[vdW-DF-cx] graphite (C) (P63/mmc): volume = 8.5 Å³/atom [observed: volume = 8.82 Å³/atom (diffraction)]